crystal; symmetry; system; experiment; functional; result
ordered In₀.₅Ga₀.₅As; P3m1; in the InGaSb₂ lattice; -; PBEsol+D3(BJ); frequency of the lowest Γ-point optical mode (negative values denote imaginary frequencies) 53.65 cm-1
WS2; -; sheet, +1.5% biaxial strain in its plane; -; LDA; frequency of the lowest Γ-point optical mode (negative values denote imaginary frequencies) 295.0 cm-1
NbTe₄W; -; nanosheet, +2% equibiaxial in-plane strain; -; r2SCAN; frequency of the lowest Γ-point optical mode (negative values denote imaginary frequencies) 70.97 cm-1
CP₄Zr₄; I4/mmm; -; -; PET-OMAD-S (machine-learned potential); frequency of the lowest Γ-point optical mode (negative values denote imaginary frequencies) 28.43 cm-1
GeRu₂SiY₂; Pmn2₁; -; -; PET-OMat-S (machine-learned potential); frequency of the lowest Γ-point optical mode (negative values denote imaginary frequencies) 105.3 cm-1
AsB₂N; P6̄m2; -; -; vdW-DF-C09; frequency of the lowest Γ-point optical mode (negative values denote imaginary frequencies) -306.9 cm-1
AlAsAuI; R3m; -; -; PBE; frequency of the lowest Γ-point optical mode (negative values denote imaginary frequencies) -29.23 cm-1
O₃PdSr₂; Immm; (001) in-plane biaxial strain of +3.6%; -; r2SCAN; frequency of the lowest Γ-point optical mode (negative values denote imaginary frequencies) 43.51 cm-1
hcp gold; -; +1.6% (112̄0) biaxial strain, out-of-plane dimension fixed; -; EAM (force field); frequency of the lowest Γ-point optical mode (negative values denote imaginary frequencies) 54.58 cm-1
cuprous oxide; Pn3̄m; (001) in-plane biaxial strain of +1.5%; -; PBE; frequency of the lowest Γ-point optical mode (negative values denote imaginary frequencies) 71.52 cm-1
CHf₂N₂Nb; P3̄m1; -; -; SevenNet-0 (machine-learned potential); frequency of the lowest Γ-point optical mode (negative values denote imaginary frequencies) 88.47 cm-1
ordered CoGe₀.₂₅Si₀.₇₅; R3; [0001] axis strained uniaxially by +0.5%; -; GFN1-xTB (tight binding); frequency of the lowest Γ-point optical mode (negative values denote imaginary frequencies) 144.0 cm-1
ordered Mg₀.₅Zn₀.₅O; R3m; [112̄0] axis strained uniaxially by +1.2%; -; PBE; "frequency of the lowest Γ-point optical mode (negative values denote imaginary frequencies) 117.5 cm-1; average ε_∞ 3.840"
L12 PdCu3; Pm-3m; -1% biaxial strain in the (111) plane; -; MEAM (force field); frequency of the lowest Γ-point optical mode (negative values denote imaginary frequencies) 127.0 cm-1
As₂B₃GaN₂; P3m1; -; -; GFN1-xTB (tight binding); frequency of the lowest Γ-point optical mode (negative values denote imaginary frequencies) -104.8 cm-1
β-lithium phosphate; -; (100) in-plane biaxial strain of -1.5%; unstrained Li3PO4 (Pmn21): refractive index 1.566 (at 589 nm, greatest principal value, optical mineralogy); PBE; "frequency of the lowest Γ-point optical mode (negative values denote imaginary frequencies) 162.0 cm-1; average ε_∞ 2.541; orientationally averaged refractive index in the long-wavelength limit 1.594"
CaCdGeP₂; P6₃mc; uniaxially strained by +2% along [112̄0], zero transverse strain; -; PBEsol; frequency of the lowest Γ-point optical mode (negative values denote imaginary frequencies) 33.51 cm-1
FeLaSi; P4/nmm; -; -; SevenNet-0 (machine-learned potential); frequency of the lowest Γ-point optical mode (negative values denote imaginary frequencies) 71.58 cm-1
wurtzite cadmium selenide; -; [0001] axis strained uniaxially by -2%; -; rev-vdW-DF2; frequency of the lowest Γ-point optical mode (negative values denote imaginary frequencies) 36.08 cm-1
wurtzite silicon carbide; -; (0001) in-plane biaxial strain of +0.75%; -; PBE; frequency of the lowest Γ-point optical mode (negative values denote imaginary frequencies) 255.7 cm-1
AgMg; R3̄m; (0001) in-plane biaxial strain of -3%; -; LDA; frequency of the lowest Γ-point optical mode (negative values denote imaginary frequencies) 121.9 cm-1
trigonal dititanium carbide; R3̄m; -; -; PET-OMat-S (machine-learned potential); frequency of the lowest Γ-point optical mode (negative values denote imaginary frequencies) 254.2 cm-1
alpha-lead dioxide; Pbcn; +2% (100) biaxial strain, out-of-plane dimension fixed; -; PET-OMAD-S+D3(BJ) (machine-learned potential); frequency of the lowest Γ-point optical mode (negative values denote imaginary frequencies) 74.68 cm-1
Al3PAs2; Imm2; at 1.5 GPa; -; PBE; frequency of the lowest Γ-point optical mode (negative values denote imaginary frequencies) 93.83 cm-1